Calculated properties

* zinc mercury telluride ZnHg2Te3 (space group I2_12_12_1): HSE calculated band-gap energy 0.00 eV
* yttrium scandium indium nitride Y2ScInN4 (space group P4/mmm), ε_biax = +3% in the (001) plane: DFT-LDA strain-induced change in total energy 25.97 meV per atom, average in-plane stress (σxx + σyy)/2 (tensile > 0) 9.933 GPa
* Pb4SnS3Se2 (space group Imm2): GGA-PBEsol volume 26.4 Å³/atom
* Al2CS (space group I-42d): OFR2 volume 15.2 Å³/atom
* wurtz-kesterite Cu2ZnSiS4, -2% uniaxial deformation along [100]: GGA-PBEsol (remark: without LO-TO splitting) highest phonon wavenumber at q = 0 (without LO–TO splitting) 513 1/cm
* CaPtPb2O6 (space group Cmmm), at 7.5 GPa: r²SCAN (remark: without LO-TO splitting) highest phonon wavenumber at q = 0 (without LO–TO splitting) 664 1/cm
* zinc-blende CdS: r²SCAN static εr 9.1; vs measured: CdS (P63mc): static permittivity = 9.53 (single crystal, SAW substrate)
* C1 N1 Nb2 Ti6 (space group Fm-3m): r2SCAN+SOC volume 14.8 Å³/atom
* HfTaZnGa intermetallic (space group I-4m2): GGA-PBEsol average DOS within approximately ±0.2 eV of the Fermi level 0.552 states/eV per atom, mean Fermi speed 4.779 10⁵ m/s, GH 67.61 GPa, VRH-averaged elastic modulus E 176.0 GPa, C11 199.1 GPa, C12 141.7 GPa
* Al2 S5 Se1 Zn3 (space group R3), (0001)-plane biaxial strain: -1.5%, cell clamped out of plane: RS-DDH calculated band-gap energy 3.89 eV
* ZnSiN2 (space group I-42d), +2% biaxial strain in the (110) plane: r2SCAN0 calculated band-gap energy 5.58 eV
* 3R-MoSe2 (space group R3m), ε_biax = +2.4% in the (0001) plane: DD-RSH-CAM calculated band-gap energy 0.98 eV; vs measured: MoSe2 (3-layer polytype, R3m): optical gap = 1.51 eV (nanostructure, 2 layers, photoluminescence)